Computed values

crystal, space group, case, method, remark, result, expt.
Ni3Si, Pm-3m, -, DFT-PBE, -, average vF 1.641 10⁵ m/s, -
Ge3Si3N8, Pm, +0.5% [001] uniaxial strain, rev-vdW-DF2, -, CBM effective mass 0.37 mₑ, -
AlGa3As3Sb, Pmm2, -, PET-MAD-S 1.6 (machine-learned potential), -, atomic volume 24 A^3/atom, -
TiZr3O8, I-42m, (110) plane strained biaxially by -2%, SevenNet-l3i5 (machine-learned potential), -, energy relative to the unstrained structure 2.768 meV per atom; avg. in-plane stress (+ = tension) -2.443 GPa, -
cubic spinel In2CdO4, -, -, DFT-PBE, -, atomic volume 15 A^3/atom, volume = 13.75 Å³/atom (diffraction)
BaAg2As2, I4/mmm, at 20 GPa, CHGNet 0.3.0 (machine-learned potential), -, atomic volume 20 A^3/atom, -
ZnNiLa, P-62m, -, DFT (LDA), -, formation energy from the elements -0.3 eV per atom, -
Ga4TeSe2S, P3m1, -, PBE+D3(BJ), doubtful, ρ 4.942 g/cm³, -
3R-TiLiS2, R-3m, -, optB88-vdW, -, density of states within about 0.2 eV of the Fermi energy 0.579 states/eV per atom; average vF 3.020 10⁵ m/s; spin polarisation near the Fermi level 20.35 %, -
NaH2N, I-4, under an applied pressure of 2 GPa, DFT (r2SCAN), doubtful, hole conductivity effective mass (directional harmonic mean) 4.826 mₑ, -
AgBr, F-43m, -, r2SCAN+D3(BJ)+SOC, -, formation energy from the elements -0.5 eV per atom, AgBr (Fm-3m): formation enthalpy = -100.37 kJ/mol (298 K)
tetragonal perovskite RuSrO3, I4/mcm, +1.2% [100] uniaxial strain, AM05, -, magnetization M 0.3 μ_B/atom, unstrained RuSrO3 (Pnma): saturation moment per atom = 0.32 μB